Simulation summary

When lithium iron antimonide (LiFeSb) (P4/nmm, #129) is calculated with DFT-r2SCAN, the volume per atom is 17.8 Å³/atom.
When TiIr3O8 (C2/m) (at 10 GPa) is calculated with DFT-PBEsol, the volume per atom is 10.2 Å³/atom.
We ran DFT-PBEsol on wurtzite AlSb and found that its volume per atom is 29.1 Å³/atom. As measured, AlSb (F-43m) has a volume of 28.86 Å³/atom (diffraction).
We ran PET-OMat-S (machine-learned potential) on ordered Ba0.5Sr0.5TiO3 (P4/mmm, #123) (+0.75% uniaxial strain parallel to [001]) and found that its volume per atom is 12.7 Å³/atom.
When ZrMn4Al8 intermetallic (I4/mmm, #139) is calculated with MACE-MPA-0 (machine-learned potential), the volume per atom is 14.5 Å³/atom.
When Ni2MgSn (Fm-3m) is calculated with DFT-PBE, the volume per atom is 14.8 Å³/atom. Experiment gives it a volume of 14.17 Å³/atom (diffraction).
We ran PET-OMAD-S (machine-learned potential) on MoTiGe2Si2 (C2, #5) and found that its volume per atom is 14.3 Å³/atom.
When tetragonal PbTiO3 (P4mm) is calculated with vdW-DF, the volume per atom is 14.5 Å³/atom. As measured, it has a volume of 12.68 Å³/atom (298 K, diffraction).